[r2SCAN] LiPdH (P4/mmm): r2SCAN electron-phonon resistivity at 300 K in the lowest-resistivity direction = 2.75 uOhm cm, r2SCAN electrical resistivity anisotropy ratio (max/min) = 1.71, electrical resistivity due to phonon scattering at 77 K, calculated with Ziman's formula and the r2SCAN functional = 0.37 uOhm cm, r2SCAN relative temperature coefficient of the electron-phonon resistivity, d(ln ρ)/dT, at 300 K = 0.537 % per K, r2SCAN Drude scattering time τ at 300 K = 28.1 fs, ħω_p (r²SCAN) = 6.76 eV
[r2SCAN] NaSr3N (P6_3/mmc): r2SCAN electron-phonon resistivity at 300 K in the lowest-resistivity direction = 11.94 uOhm cm, r2SCAN electrical resistivity anisotropy ratio (max/min) = 2.01, electrical resistivity due to phonon scattering at 77 K, calculated with Ziman's formula and the r2SCAN functional = 3.45 uOhm cm, r2SCAN relative temperature coefficient of the electron-phonon resistivity, d(ln ρ)/dT, at 300 K = 0.36 % per K, τ_Drude(300 K) = 30.4 fs, ħω_p (r²SCAN) = 2.99 eV
[r2SCAN] YbGa (Pm-3m): r2SCAN electron-phonon resistivity at 300 K in the lowest-resistivity direction = 15.27 uOhm cm
[r2SCAN] LiRh2As (Fm-3m): r2SCAN electron-phonon resistivity at 300 K in the lowest-resistivity direction = 16.83 uOhm cm
[r2SCAN] LuScIr2 (Fm-3m): r2SCAN electron-phonon resistivity at 300 K in the lowest-resistivity direction = 3.54 uOhm cm, r2SCAN electrical resistivity anisotropy ratio (max/min) = 1, phonon-limited electrical resistivity at 77 K from the Ziman formula = 0.63 uOhm cm, r2SCAN relative temperature coefficient of the electron-phonon resistivity, d(ln ρ)/dT, at 300 K = 0.36 % per K, r2SCAN Drude scattering time τ at 300 K = 92.1 fs, ħω_p (r²SCAN) = 3.87 eV
[r2SCAN] Sc2HfO (P63/mmc): r2SCAN electron-phonon resistivity at 300 K in the lowest-resistivity direction = 43.28 uOhm cm, r2SCAN electrical resistivity anisotropy ratio (max/min) = 2.45, electrical resistivity due to phonon scattering at 77 K, calculated with Ziman's formula and the r2SCAN functional = 11.12 uOhm cm, r2SCAN relative temperature coefficient of the electron-phonon resistivity, d(ln ρ)/dT, at 300 K = 0.37 % per K, r2SCAN Drude scattering time τ at 300 K = 7.3 fs, ħω_p (r²SCAN) = 3.06 eV
[r2SCAN] Li15SnSb2 (P-3m1): r2SCAN electron-phonon resistivity at 300 K in the lowest-resistivity direction = 24.30 uOhm cm, r2SCAN electrical resistivity anisotropy ratio (max/min) = 2.87, electrical resistivity due to phonon scattering at 77 K, calculated with Ziman's formula and the r2SCAN functional = 3.84 uOhm cm, r2SCAN relative temperature coefficient of the electron-phonon resistivity, d(ln ρ)/dT, at 300 K = 0.39 % per K, r2SCAN Drude scattering time τ at 300 K = 19.5 fs, ħω_p (r²SCAN) = 2.84 eV
[r2SCAN] ScTiB2C (R3m): r2SCAN electron-phonon resistivity at 300 K in the lowest-resistivity direction = 12.98 uOhm cm, r2SCAN electrical resistivity anisotropy ratio (max/min) = 1.34, electrical resistivity due to phonon scattering at 77 K, calculated with Ziman's formula and the r2SCAN functional = 0.39 uOhm cm, phonon-limited TCR at 300 K = 0.55 % per K, r2SCAN Drude scattering time τ at 300 K = 17.3 fs, ħω_p (r²SCAN) = 4.46 eV
[r2SCAN] IrTe2 (P-3m1): r2SCAN electron-phonon resistivity at 300 K in the lowest-resistivity direction = 37.63 uOhm cm, r2SCAN electrical resistivity anisotropy ratio (max/min) = 2.08, electrical resistivity due to phonon scattering at 77 K, calculated with Ziman's formula and the r2SCAN functional = 9.22 uOhm cm, r2SCAN relative temperature coefficient of the electron-phonon resistivity, d(ln ρ)/dT, at 300 K = 0.346 % per K, r2SCAN Drude scattering time τ at 300 K = 4.8 fs, ħω_p (r²SCAN) = 4.76 eV [experiment: plasma energy 4.84 eV (single crystal, in the basal plane, 300 K, reflectance)]
[r2SCAN] LiMg2Pt2Sb2 (P-4m2): r2SCAN electron-phonon resistivity at 300 K in the lowest-resistivity direction = 13.38 uOhm cm, r2SCAN electrical resistivity anisotropy ratio (max/min) = 1.17, electrical resistivity due to phonon scattering at 77 K, calculated with Ziman's formula and the r2SCAN functional = 2.65 uOhm cm, r2SCAN relative temperature coefficient of the electron-phonon resistivity, d(ln ρ)/dT, at 300 K = 0.35 % per K, τ_Drude(300 K) = 15.1 fs, ħω_p (r²SCAN) = 4.81 eV
[r2SCAN] LaBeSiH (P4/nmm): r2SCAN electron-phonon resistivity at 300 K in the lowest-resistivity direction = 66.18 uOhm cm, r2SCAN electrical resistivity anisotropy ratio (max/min) = 1.06, electrical resistivity due to phonon scattering at 77 K, calculated with Ziman's formula and the r2SCAN functional = 10.21 uOhm cm, phonon-limited TCR at 300 K = 0.39 % per K, r2SCAN Drude scattering time τ at 300 K = 10.3 fs, ħω_p (r²SCAN) = 2.62 eV
[r2SCAN] Pd5InP (P4/mmm): r2SCAN electron-phonon resistivity at 300 K in the lowest-resistivity direction = 9.47 uOhm cm, r2SCAN electrical resistivity anisotropy ratio (max/min) = 1.59, electrical resistivity due to phonon scattering at 77 K, calculated with Ziman's formula and the r2SCAN functional = 2.14 uOhm cm, r2SCAN relative temperature coefficient of the electron-phonon resistivity, d(ln ρ)/dT, at 300 K = 0.36 % per K, τ_Drude(300 K) = 33.2 fs, ħω_p (r²SCAN) = 3.42 eV